Crystal; Space group; System; Functional; Remark; Result; experiment
monoclinic ZrCaF6; C2/m, #12; -; a learned potential, harmonic, on a structure that the potential relaxed and DFT didn't; -; "lowest zone-center optical phonon frequency (MLIP, imaginary shown as negative) 70 cm⁻¹; highest zone-centre mode wavenumber from an ML force field neglecting LO/TO splitting 606 cm⁻¹; lowest cell-doubling zone-boundary phonon frequency (MLIP, imaginary modes shown as negative) -36 cm⁻¹; wavenumber of the largest imaginary mode from a machine-learned force field (written as negative, 0 if absent) -36 cm⁻¹; upper limit of the phonon spectrum predicted by an ML potential 674 cm⁻¹"; ZrCaF6 (Fm-3m): highest zone-centre phonon = 637 cm⁻¹ (powder, 295 K, micro-Raman)
KNbCl6; R-3; -; r2SCAN+rVV10; -; cell volume per atom 28.4 Å³/atom; -
Rh2S3; R-3c; temperature: 300; Boltzmann equation in PET-MAD, on a structure that the potential relaxed and DFT didn't; -; "relative weight of the Wigner coherence term in κ_lat at 300 K (BTE with an ML interatomic potential) 1 %; proportion of heat-carrying phonon scattering due to 4-phonon interactions at 300 K (Peierls-Boltzmann equation, machine-learning force field) 3 %; phonon MFP at 50% of cumulative κ_L at 300 K from the Boltzmann transport equation with an MLIP 88.6 nm"; -
monoclinic W2Te3O15; C2/c, #15; -; r²SCAN; -; cell volume per atom 12.0 Å³/atom; -
monoclinic Mg2SbN3; C2/m, #12; -; r2SCAN with independent particles and HSE06's gap, where absorption reaches 1 per μm; by direct transitions alone, 0.21 eV above the indirect gap; E(α = 1 μm⁻¹) 3.67 eV; -
monoclinic LaBr3Cl2O4; P2/m, #10; -; HSE; -; theoretical energy band gap 1.42 eV; -
orthorhombic IrMg2H2; Cmmm, #65; -; r²SCAN; -; "twice the first moment of the Eliashberg function α²F(ω) in r2SCAN 1009 meV²; logarithmic average phonon frequency ω_log in r2SCAN 30.7 meV"; -
K4Po3; R-3m; start: r²SCAN; GW (G₀W₀@r2SCAN); -; theoretical energy band gap 2.19 eV; -
rhombohedral CoAc2YO6; R-3, #148; -; r2SCAN+U; -; B_0 163 GPa; -
SbAsO3; Cc; -; r2SCAN+rVV10; -; "lowest optical phonon frequency at Γ 53 cm⁻¹; maximum phonon frequency ω_max at Γ (with NAC) 807 cm⁻¹"; -
monoclinic Hg2Sb3I; C2/c, #15; -; r2SCAN+rVV10; -; cell volume per atom 32.5 Å³/atom; -
orthorhombic Zr2ScO5Br; Pmn21, #31; -; r2SCAN+D4; -; total magnetic moment per atom 0.00 Bohr magnetons per atom; -